Calculated properties

HSE06@PBE run on ordered AlSe₀.₅S₀.₅ [R3m] finished: computed E_g (direct) = 3.318 eV
MACE-MPA-0 (machine-learned potential) run on Mn₆Zn₂BN [P4/mmm] finished: elastic stiffness c44 = 70.97 GPa
PET-OMAD-S (machine-learned potential) run on Li₃Zn [Fm3̄m] finished: softest optical mode frequency at q = 0 (negative if unstable) = 180.7 cm-1
r2SCAN run on GaAl₂PAs₂ [I4̄m2], +1% biaxial strain in the (001) plane finished: volume = 22.2 Å³ per atom
PBEsol run on rocksalt barium monosulfide (remark: without LO-TO splitting) finished: highest Γ-point phonon frequency = 148 cm-1 [lab value: highest zone-centre phonon 150 cm⁻¹ (infrared reflection TO mode)]
PBE run on ScInAlN₃ [C2/m] finished: volume = 11.1 Å³ per atom
LAK run on delafossite-type copper tantalum nitride finished: volume = 12.8 Å³ per atom [lab value: volume 12.38 Å³/atom (293 K, diffraction)]
r2SCAN run on Zr₂WTiSi₄ [Pm], -0.8% uniaxial strain along [100] finished: a-axis lattice constant = 5.077 angstrom, b lattice parameter = 3.748 angstrom, unit-cell edge length c = 6.676 angstrom, D_calc = 6.888 g/cm3, average nearest-neighbor distance = 2.520 angstrom, minimum first-shell distance around Si = 2.398 angstrom
PBE run on GeHf₅N₈ [Pm] (remark: without LO-TO splitting) finished: highest Γ-point phonon frequency = 852 cm-1
GLLB-SC run on ordered Cd₀.₂₅Zn₀.₇₅O [Cm], +2% uniaxial strain along [100] finished: effective mass of electrons = 0.19 mₑ
PET-OMAD-S (machine-learned potential) run on ordered InSb₀.₇₅P₀.₂₅ [P4̄3m] (remark: without LO-TO splitting) finished: highest Γ-point phonon frequency = 277 cm-1
LDA run on RbScF₄ [P4/mbm], on the lattice of RbAlF4 finished: computed band gap E_g = 6.58 eV
PBEsol run on CdSiN₂ [R3m], +0.5% biaxial strain in the (0001) plane finished: volume = 12.2 Å³ per atom
PBE run on As₂AlB₃N₆ [P3m1], at 4 GPa finished: N(E) within ~0.4 eV of E_F = 0.175 states/eV per atom
PBEsol run on HCrO₂ [Pm], +1.2% uniaxial strain along [001] finished: max. atomic spin moment m_s = 2.698 μ_B, E_strain = 0.419 meV per atom, uniaxial tensile stress (negative in compression) = 1.416 GPa
PBEsol run on TiPt₇Si₈ [Pm] finished: N(E) within ~0.4 eV of E_F = 0.368 states/eV per atom